Crystal	Symmetry	Functional	Remark	Elastic Debye temperature θ<sub>D</sub> [K]	observed
BaSrTe<sub>2</sub>	R3m	PBEsol	-	181.1	-
Rb<sub>4</sub>Au<sub>2</sub>HCl	P2/m	HISS	-	117.5	-
Ag<sub>2</sub>In<sub>2</sub>SSe<sub>3</sub>	C2	HISS	-	194.3	-
SrCd<sub>3</sub>C<sub>4</sub>N<sub>8</sub>	R-3m	PET-OMAD-S (machine-learned potential)	-	321.8	-
Li<sub>2</sub>ThSnSe<sub>4</sub>	P2/m	PBEsol	-	215.5	-
CsLiTe	P4/nmm	LDA	-	152.7	-
VPtAl<sub>2</sub>	P4/mmm	PBEsol	-	421.7	-
MgPt<sub>2</sub>Ga	I4/mmm	PBEsol	-	289.2	-
LiSrAs	P-6m2	PBEsol	-	309.2	-
SrPtSb<sub>2</sub>	Cmmm	PBEsol	-	188.6	-
Cu<sub>2</sub>CdGeS<sub>4</sub>	I-42m	PBEsol	-	309.5	-
Zr<sub>3</sub>Ge<sub>3</sub>N<sub>8</sub>	R-3m	PBEsol	-	519.0	-
MgCd3Ge2O8	R-3m	PBEsol	-	435.7	-
Sc<sub>2</sub>Ti<sub>2</sub>O<sub>7</sub>	C2/m	PBEsol	-	534.8	-
Li<sub>2</sub>Ta<sub>2</sub>SeS<sub>3</sub>	P3m1	PBEsol	-	383.1	-
La<sub>3</sub>P<sub>2</sub>Se	Immm	HSE06	-	319.1	-
Mg<sub>2</sub>CdZn<sub>3</sub>Te<sub>6</sub>	P3m1	PBEsol	-	188.5	-
ZrAuAg<sub>2</sub>	I-4m2	PBEsol	-	209.5	-
CsKC<sub>8</sub>N<sub>6</sub>	Cm	PET-MAD-S 1.6 (machine-learned potential)	-	183.3	-
SrCuSb	P-6m2	PBEsol	-	267.3	SrCuSb (P63/mmc): Debye temperature = 279 K (polycrystal, from elastic constants, from room-temperature ultrasonic sound velocities)
HfTeH<sub>2</sub>	R3m	HISS	-	371.4	-
CsCaLaI<sub>6</sub>	P312	LDA	doubtful: it relaxed to a cell whose proportions differ from the given one's by over 8%	83.94	-
AgZr2Al	P4/mmm	r2SCAN	-	317.2	-
Sn<sub>5</sub>C<sub>4</sub>Ge	Cm	PET-OMAD-S (machine-learned potential)	-	383.6	-